{"compound": "ordered Mg0.25Zn0.75O", "space_group": "Pmm2", "system": "(001)-plane biaxial strain: -1.5%", "method": "DFT-PBE", "calculated smallest direct gap [eV]": 1.148, "measured": "Mg0.25Zn0.75O (alloy, P63mc): band gap = 3.83 eV (film, optical absorption)"}
{"compound": "ordered CaSe0.5Te0.5", "space_group": "R3m", "method": "HSE06@PBE", "calculated smallest direct gap [eV]": 3.236}
{"compound": "LuAlO3", "space_group": "P63/mmc", "system": "(10-10)-plane biaxial strain: -1%", "method": "DFT-PBEsol", "calculated smallest direct gap [eV]": 3.811}
{"compound": "Ga4Te2SeS", "system": "sheet, -1% uniaxial strain along a shortest lattice vector", "method": "GLLB-SC", "calculated smallest direct gap [eV]": 2.420}
{"compound": "NaLiSiH6", "space_group": "F-43m", "system": "+1% [111] uniaxial strain", "method": "GW (G₀W₀@PBE)", "calculated smallest direct gap [eV]": 4.211}
{"compound": "ZnIn2Se4", "space_group": "I-4", "system": "+2% biaxial strain in the (001) plane", "method": "HSE06@PBE", "calculated smallest direct gap [eV]": 1.680, "measured": "unstrained ZnIn2Se4 (thiogallate, I-4): smallest direct gap = 1.82 eV (300 K, optical)"}
{"compound": "Ba2ZrSnO6", "space_group": "P4/mmm", "method": "DFT-PBEsol", "calculated smallest direct gap [eV]": 2.614, "measured": "BaZr0.5Sn0.5O3 (alloy, Pm-3m): band gap = 4.2 eV (UV-vis diffuse reflectance at room temperature)"}
{"compound": "delafossite CuInO2", "space_group": "R-3m", "method": "GW (G₀W₀@PBE)", "calculated smallest direct gap [eV]": 1.908}